1. wurtzite-derived BeSiN₂: DD-RSH-CAM computed electronic band gap from the dielectric-dependent range-separated hybrid DD-RSH-CAM 7.50 eV
2. orthorhombic MgSiN2 (Pna21), atoms: as cut: DD-RSH-CAM computed electronic band gap from the dielectric-dependent range-separated hybrid DD-RSH-CAM 6.49 eV; vs measured: band gap 5.6 eV (X-ray emission and absorption)
3. Sr₂SiS₄ (#11), atoms: as cut: DD-RSH-CAM computed electronic band gap from the dielectric-dependent range-separated hybrid DD-RSH-CAM 4.79 eV; vs measured: band gap 4.35 eV (monoclinic P21/m, powder, diffuse reflectance)
4. Na2Mg(CO3)2 (R-3): DD-RSH-CAM computed electronic band gap from the dielectric-dependent range-separated hybrid DD-RSH-CAM 10.04 eV